MoW2S9 [Cmmm] by WC => calculated band gap 0.00 eV
CuSb₄AlTe₈ [C2/m], +2% strain along [010], no Poisson relaxation by rev-vdW-DF2 => mean distance to the nearest neighbour 2.895 Å, shortest distance from Sb to its first shell of neighbours 2.911 Å, longest distance from Sb to its first shell of neighbours 3.327 Å
MgZn2O3 [C2/m], +1.6% uniaxial strain along [100] by DFT (PBEsol) => hole mass (harmonic mean over directions) 1.225 m_e, energy relative to the unstrained cell 1.582 meV/atom, uniaxial stress, positive in tension 3.422 GPa
rhombohedral aluminum carbide, ε_biax = +3.6% in the (112̄0) plane by DFT (PBE) => volume 12.3 Å³ per atom [experiment: unstrained Al4C3 (R-3m): volume 11.42 Å³/atom (diffraction)]
Mg3PdCo8 [P-4m2] by SevenNet-l3i5 (machine-learned potential) => elastic constant C44 64.20 GPa
intermetallic CoCu [P6̄m2] by LAK => density of states within about 0.2 eV of the Fermi level 0.436 states/eV per atom, mean Fermi velocity 5.701 10⁵ m/s, spin polarisation near the Fermi level -39.64 %, largest spin moment on one atom 1.925 μB
TiAlSnLaO₆ [F4̄3m], [001] axis strained uniaxially by -2.4% by HSE06 hybrid DFT => calculated smallest direct gap 3.023 eV
calcium iron zirconium oxide CaFe₂ZrO₆ [R32] by DFT (PBEsol) => density of states within about 0.2 eV of the Fermi level 0.503 states/eV per atom, spin polarisation near the Fermi level -66.53 %, largest spin moment on one atom 2.511 μB
copper tin fluoride Cu₂SnF₆ [P3̄1m] by SevenNet-0 (machine-learned potential) (remark: without LO-TO splitting) => top optical phonon 391 cm⁻¹
Pb2HfSnO6 [Fm-3m] by PW91 => calculated smallest direct gap 2.517 eV
FeSeS [Pmn2₁], ε_biax = -2.4% in the (100) plane by PET-OMAD-S (machine-learned potential) => lowest optical phonon at the zone centre (negative if imaginary) 170.0 cm⁻¹
yttrium scandium indium nitride YSc₃InN₅ [Cm], [010] axis strained uniaxially by +3.6% by PET-OMat-S+D3(BJ) (machine-learned potential) => volume 12.4 Å³ per atom
titanium(III) oxychloride [Pmmn], ε_biax = +1.5% in the (001) plane by r2SCAN meta-GGA => density of states within about 0.2 eV of the Fermi level 0.540 states/eV per atom
Pb3ZrTi2O9 [P4mm] by PBE+U => mean electron mass 1.05 electron masses
molybdenum manganese silicide Mo₂MnSi [Fm3̄m] by MACE-MPA-0 (machine-learned potential) (remark: not the ground state) => energy of formation -0.15 eV per atom
gallium telluride [P6₃/mmc], fixed GaSe cell by rSCAN => density of states within about 0.2 eV of the Fermi level 0.024 states/eV per atom
zirconium niobium nitride ZrNb₃N₄ [R3̄m], at a pressure of 2 GPa by DFT (PBEsol) (remark: doubtful) => density of states within about 0.2 eV of the Fermi level 0.454 states/eV per atom
AuIn [Pm-3m] by DFT (PBEsol) => density of states within about 0.2 eV of the Fermi level 0.429 states/eV per atom
Ti₂SeTe₃ [P3m1] by rev-vdW-DF2 => lowest optical phonon at the zone centre (negative if imaginary) 18.99 cm⁻¹
intermetallic CoPtPdRu [Pmmm] by LDA (VWN) => density of states within about 0.2 eV of the Fermi level 1.640 states/eV per atom, mean Fermi velocity 2.912 10⁵ m/s, spin polarisation near the Fermi level -12.45 %, largest spin moment on one atom 1.652 μB
zirconium titanium nitride ZrTi₄N₅ [C2/m], [010] axis strained uniaxially by -1% by PET-OMat-S (machine-learned potential) => volume 10.1 Å³ per atom
titanium molybdenum nitride TiMoN₂ [P6̄m2] by DFT (PBEsol) => volume 9.7 Å³ per atom
VAgOSe [Pmm2] by HSEsol => calculated band gap 0.00 eV
cesium lithium vanadium sulfide Cs₂LiVS₄ [Fddd], +2.4% strain along [010], no Poisson relaxation by DFT-LDA => calculated smallest direct gap 1.492 eV
PtSe2, sheet by SCAN => ionization potential 5.91 eV
copper manganese gallium telluride Cu₂MnGaTe₄ [I4̄], ε_biax = -1.6% in the (001) plane by DFT (PBEsol) => net moment 0.50 μB per atom
GeSiO4 [Cmmm], -1% uniaxial strain along [001] by PET-OMat-S (machine-learned potential) => lowest optical phonon at the zone centre (negative if imaginary) 130.1 cm⁻¹
InGa3N4 [P3m1], -3% uniaxial strain along [0001] by GFN1-xTB (tight binding) => volume 13.7 Å³ per atom
SnZrS₃Se [P3m1], ε_biax = -2.4% in the (0001) plane by PBE+D3(BJ) => volume 22.2 Å³ per atom
indium gallium aluminum oxide InGa₂AlO₆ [Cm] by PBE0@PBE => calculated smallest direct gap 4.555 eV
VTi3Si4 [Pm] by PET-MAD-S 1.6 (machine-learned potential) => shear modulus (Hill average) 101.5 GPa, Young's modulus (Hill average) 247.7 GPa, Poisson's ratio (Hill average) 0.221, longitudinal speed of sound in a polycrystal 7.971 km/s, transverse speed of sound in a polycrystal 4.772 km/s, elastic Debye temperature 647.7 K
ZrBaO₂F₂ [R3m] by SevenNet-0 (machine-learned potential) => lowest optical phonon at the zone centre (negative if imaginary) 61.75 cm⁻¹